First-principles data

Cl₄Li₂Mg (Cmmm, No. 65)
functional: PET-OMat-S (machine-learned potential)
remark: without LO-TO splitting
maximum zone-center phonon frequency (no LO-TO splitting): 366 cm⁻¹

Al₃Fe₂Mn (P4/mmm, No. 123)
functional: SevenNet-l3i5 (machine-learned potential)
remark: without LO-TO splitting
maximum zone-center phonon frequency (no LO-TO splitting): 378 cm⁻¹

ordered Ag₂CdSi₀.₅Ge₀.₅Se₂Te₂ (C2, No. 5)
functional: MACE-MPA-0 (machine-learned potential)
remark: without LO-TO splitting
maximum zone-center phonon frequency (no LO-TO splitting): 335 cm⁻¹

CuScTe₂ (R3̄m, No. 166)
functional: HSE06 hybrid DFT
remark: without LO-TO splitting
maximum zone-center phonon frequency (no LO-TO splitting): 236 cm⁻¹

Ag₃Au₅Zr₄ (I4mm, No. 107)
functional: EAM (force field)
remark: doubtful: it relaxed to a cell whose proportions differ from the given one's by over 8%; without LO-TO splitting
maximum zone-center phonon frequency (no LO-TO splitting): 181 cm⁻¹

InAlSe2 (I-42d)
functional: DFT (PBEsol)
remark: without LO-TO splitting
maximum zone-center phonon frequency (no LO-TO splitting): 366 cm⁻¹

MgCd2HgS4 (I-42m)
functional: DFT (PBEsol)
remark: without LO-TO splitting
maximum zone-center phonon frequency (no LO-TO splitting): 344 cm⁻¹

BaBi2HfO6 (R3)
functional: MACE-MPA-0 (machine-learned potential)
remark: without LO-TO splitting
maximum zone-center phonon frequency (no LO-TO splitting): 562 cm⁻¹

Ta₇Ti₃ (C2/m, No. 12)
functional: PET-MAD-S 1.6 (machine-learned potential)
remark: without LO-TO splitting
maximum zone-center phonon frequency (no LO-TO splitting): 214 cm⁻¹

AgCoRuV (Pmmm, No. 47)
functional: DFT (PBEsol)
remark: doubtful; without LO-TO splitting
maximum zone-center phonon frequency (no LO-TO splitting): 258 cm⁻¹

MgPb₂S₄Sn (Pmm2, No. 25)
functional: SevenNet-0 (machine-learned potential)
remark: without LO-TO splitting
maximum zone-center phonon frequency (no LO-TO splitting): 253 cm⁻¹

ZrTiSi (P-62m)
functional: DFT (PBEsol)
remark: without LO-TO splitting
maximum zone-center phonon frequency (no LO-TO splitting): 431 cm⁻¹

Al₆CoNi (R3m, No. 160)
functional: SevenNet-0 (machine-learned potential)
remark: without LO-TO splitting
maximum zone-center phonon frequency (no LO-TO splitting): 353 cm⁻¹

dipotassium monoxide (R3̄m, No. 166)
functional: SevenNet-0 (machine-learned potential)
remark: without LO-TO splitting
maximum zone-center phonon frequency (no LO-TO splitting): 253 cm⁻¹

TaW2Pt (Fm-3m)
functional: DFT (PBEsol)
remark: without LO-TO splitting
maximum zone-center phonon frequency (no LO-TO splitting): 180 cm⁻¹

zinc(II) chloride, isolated sheet, +1.5% equibiaxial in-plane strain
functional: PBEsol+U
remark: without LO-TO splitting
maximum zone-center phonon frequency (no LO-TO splitting): 271 cm⁻¹

C₅H₄N₂O₃S₂ (P1̄, No. 2), at 1 GPa
functional: r²SCAN+D3(BJ)
remark: without LO-TO splitting
maximum zone-center phonon frequency (no LO-TO splitting): 3548 cm⁻¹

CuPZr₃ (Cmcm, No. 63)
functional: DFT (PBEsol)
remark: without LO-TO splitting
maximum zone-center phonon frequency (no LO-TO splitting): 440 cm⁻¹

manganese(II) carbodiimide (P6₃/mmc, No. 194)
functional: HSE06 hybrid DFT
remark: not the ground state; without LO-TO splitting
maximum zone-center phonon frequency (no LO-TO splitting): 2282 cm⁻¹

C5H5Br5 (P21/c), at 8 GPa
functional: r²SCAN+D3(BJ)
remark: without LO-TO splitting
maximum zone-center phonon frequency (no LO-TO splitting): 3183 cm⁻¹

beta-InSe (P63/mmc), +1% uniaxial strain along [0001]
functional: DFT-LDA
remark: without LO-TO splitting
maximum zone-center phonon frequency (no LO-TO splitting): 236 cm⁻¹
experiment: unstrained InSe (P63/mmc): highest zone-centre phonon = 227 cm⁻¹ (micro-Raman at room temperature)

Fe₂Mn₃Ni₂ (R3m, No. 160)
functional: SevenNet-l3i5 (machine-learned potential)
remark: without LO-TO splitting
maximum zone-center phonon frequency (no LO-TO splitting): 374 cm⁻¹

PbPt₂Sn (Fdd2, No. 43)
functional: DFT (PBEsol)
remark: without LO-TO splitting
maximum zone-center phonon frequency (no LO-TO splitting): 194 cm⁻¹

Pb₃STe₃Zn (R3m, No. 160)
functional: DFT (PBEsol)
remark: without LO-TO splitting
maximum zone-center phonon frequency (no LO-TO splitting): 208 cm⁻¹

cadmium dibromide, isolated sheet, uniaxial strain of +2% in the sheet plane, transverse to the shortest primitive vector
functional: MACE-MPA-0+D3(BJ) (machine-learned potential)
remark: without LO-TO splitting
maximum zone-center phonon frequency (no LO-TO splitting): 173 cm⁻¹

Ti5Zn2 (C2/m)
functional: PET-OMat-S (machine-learned potential)
remark: without LO-TO splitting
maximum zone-center phonon frequency (no LO-TO splitting): 269 cm⁻¹

ordered SrMgSi₀.₅Sn₀.₅ (P2₁/m, No. 11)
functional: PET-OMAD-S (machine-learned potential)
remark: without LO-TO splitting
maximum zone-center phonon frequency (no LO-TO splitting): 270 cm⁻¹

ordered ZrIrGa₀.₅Al₀.₅ (P6̄m2, No. 187)
functional: PET-OMAD-S (machine-learned potential)
remark: without LO-TO splitting
maximum zone-center phonon frequency (no LO-TO splitting): 359 cm⁻¹

S₄TaW (P6̄m2, No. 187)
functional: rev-vdW-DF2
remark: without LO-TO splitting
maximum zone-center phonon frequency (no LO-TO splitting): 410 cm⁻¹

Hg₂Mg₄S₃Se₃ (P3m1, No. 156)
functional: MACE-MPA-0+D3(BJ) (machine-learned potential)
remark: without LO-TO splitting
maximum zone-center phonon frequency (no LO-TO splitting): 370 cm⁻¹

Ba₄CdO₅ (I4/m, No. 87)
functional: MACE-MPA-0 (machine-learned potential)
remark: without LO-TO splitting
maximum zone-center phonon frequency (no LO-TO splitting): 317 cm⁻¹

Bi₆FeO₁₂ (R3̄, No. 148)
functional: CHGNet 0.3.0 (machine-learned potential)
remark: without LO-TO splitting
maximum zone-center phonon frequency (no LO-TO splitting): 526 cm⁻¹